Simulation summary

Co<sub>2</sub>TiZr (space group P4<sub>2</sub>/mmc, tetragonal) by BEEF-vdW (remark: doubtful: it includes the strain energy of another functional's geometry) -> E<sub>form</sub> -0.31 eV/atom
AsBiTe (space group Pnma, orthorhombic), with the lattice vectors of BiAsSe by HSE -> average DOS within approximately ±0.4 eV of the Fermi level 0.087 states/eV per atom
Al<sub>4</sub>Ni<sub>5</sub>Ru (space group P3m1, trigonal), with the lattice vectors of RuCo<sub>4</sub>Ni<sub>5</sub> by r²SCAN -> average DOS within approximately ±0.2 eV of the Fermi level 0.855 states/eV per atom, spin polarization near E<sub>F</sub> -41.11 %, largest atomic spin magnetic moment 0.727 μ_B
C<sub>2</sub>SiZr (space group P6<sub>3</sub>mc, hexagonal) by r²SCAN -> E<sub>form</sub> -0.14 eV/atom
Li<sub>2</sub>MgSi (space group F-43m, cubic) by WC -> average volume per atom 16.1 Å^3/atom
Au<sub>6</sub>Fe<sub>2</sub>Li (space group C2/m, monoclinic) by r²SCAN -> average DOS within approximately ±0.2 eV of the Fermi level 0.530 states/eV per atom, spin polarization near E<sub>F</sub> -54.55 %, largest atomic spin magnetic moment 3.461 μ_B
O<sub>8</sub>P<sub>2</sub>Pb<sub>3</sub> (space group C2/m, monoclinic) by LDA -> calculated E<sub>gap</sub> 3.23 eV
Pb<sub>2</sub>SnTe<sub>4</sub>Zn (space group P4/mmm, tetragonal), at p = 4 GPa by TPSS -> average DOS within approximately ±0.2 eV of the Fermi level 0.208 states/eV per atom
O<sub>7</sub>Y<sub>5</sub> (space group C2/m, monoclinic) by GGA-PBEsol -> average volume per atom 13.4 Å^3/atom
Al<sub>3</sub>Co<sub>2</sub> (space group P-3m1, trigonal), biaxially strained by +2% in the (11-20) plane, cell otherwise fixed by MACE-MPA-0 (machine-learned potential) -> strain energy E<sub>s</sub> 10.73 meV atom⁻¹, mean biaxial stress (tension positive) 5.963 GPa
Ge<sub>2</sub>Ti (space group I4/mmm, tetragonal), with the lattice vectors of WGe<sub>2</sub> by r²SCAN -> calculated E<sub>gap</sub> 0.00 eV; vs measured: unstrained Ge2Ti (Fddd): band gap 0 eV (metallic, no gap)
Al<sub>6</sub>MnSi<sub>2</sub> (space group P-62m, hexagonal) by r²SCAN -> lattice constant a 6.798 Å, lattice parameter c 3.399 Å, density ρ 3.332 g/cm^3, average distance from each atom to its closest neighbor 2.497 Å
VHf2SeS5 (space group Cm) by r2SCAN+rVV10 -> average volume per atom 21.5 Å^3/atom
2H-Te<sub>2</sub>W, with the lattice vectors of ReTe<sub>2</sub> by r2SCAN+rVV10 -> average distance from each atom to its closest neighbor 2.750 Å, ⟨d⟩ from the W site to its 6 NNs 2.750 Å
Fe<sub>5</sub>Hf (space group F-43m, cubic) by GGA-PBEsol -> longitudinal wave speed c<sub>L</sub> in a polycrystal 5.514 km/s, transverse elastic wave velocity in the polycrystal 2.975 km/s, Debye characteristic temperature from elastic data 426.4 K
Ag4PbBi (space group F-43m) by r²SCAN -> average volume per atom 21.7 Å^3/atom
BiCu<sub>2</sub>ScSe<sub>4</sub> (space group Amm2, orthorhombic) by HSE -> average volume per atom 25.3 Å^3/atom
Nb<sub>10</sub>Pb<sub>7</sub> (space group P-31m, trigonal) by r2SCAN+SOC -> average volume per atom 21.1 Å^3/atom
C<sub>2</sub>H<sub>4</sub>Bi<sub>4</sub> (space group Cc, monoclinic) by PBEsol+D3 -> average volume per atom 19.5 Å^3/atom
Al<sub>4</sub>BSb<sub>5</sub> (space group I-4m2, tetragonal) by GGA-PBEsol -> average volume per atom 26.9 Å^3/atom
AlAsGa<sub>4</sub>P<sub>4</sub> (space group Imm2, orthorhombic), +6.75% [100]/[010] shear strain by r²SCAN -> orientationally averaged effective hole mass (harmonic average) 0.235 m0, strain energy E<sub>s</sub> 11.38 meV atom⁻¹, shear stress 2.598 GPa
N<sub>5</sub>Ta<sub>2</sub>W<sub>3</sub> (space group Amm2, orthorhombic) by SCAN -> average DOS within approximately ±0.2 eV of the Fermi level 0.373 states/eV per atom
Sc4PtAg2Ga (space group R-3m) by vdW-DF-cx (remark: doubtful: it includes the strain energy of another functional's geometry) -> E<sub>form</sub> -0.67 eV/atom
K<sub>3</sub>O<sub>4</sub>Sb (space group P-43n, cubic) by TPSSh -> calculated direct band gap 4.080 eV
B2 MnPd, (111)-plane biaxial strain: -1% by MS1 (remark: not the ground state) -> average volume per atom 14.6 Å^3/atom; vs measured: unstrained MnPd (Pm-3m): volume 15.63 Å³/atom (diffraction)
CdHg<sub>3</sub>S<sub>7</sub>Zn<sub>3</sub> (space group R3m, rhombohedral) by GGA-PBEsol -> average volume per atom 22.6 Å^3/atom
BGaIn<sub>3</sub>Sb<sub>5</sub> (space group R3m, rhombohedral), uniaxial [0001] strain of -3% by r²SCAN -> average DOS within approximately ±0.2 eV of the Fermi level 0.082 states/eV per atom, strain energy E<sub>s</sub> 8.406 meV atom⁻¹, uniaxial stress (+ tensile, − compressive) -2.844 GPa
Ni<sub>2</sub>Si<sub>2</sub>TiZr (space group P-4m2, tetragonal) by N12 -> wavenumber of the lowest-lying optical phonon at the Brillouin zone centre (negative if imaginary) 132.7 cm⁻¹
NbS<sub>5</sub>TeW<sub>2</sub> (space group P3m1, trigonal) by rVV10 -> average DOS within approximately ±0.2 eV of the Fermi level 0.337 states/eV per atom, G<sub>Hill</sub> 32.29 GPa, E<sub>VRH</sub> 81.17 GPa, C<sub>11</sub> 187.7 GPa, C<sub>12</sub> 49.27 GPa, C<sub>13</sub> 15.23 GPa
F<sub>6</sub>PtTl<sub>2</sub> (space group P-3m1, trigonal) by GGA-PBEsol -> optical reflectivity at a wavelength of 589 nm 13.86 %, real refractive index (589 nm) 2.186, absorption index k at 589 nm 0.003, real refractive index (193 nm) 2.680
C6H5FN2 (space group P-1) by r2SCANh -> calculated E<sub>gap</sub> 4.47 eV
WIr5 (space group Amm2) by r²SCAN -> lattice constant a 4.398 Å, unit cell dimension b 2.758 Å, lattice parameter c 14.35 Å, density ρ 21.84 g/cm^3, average distance from each atom to its closest neighbor 2.709 Å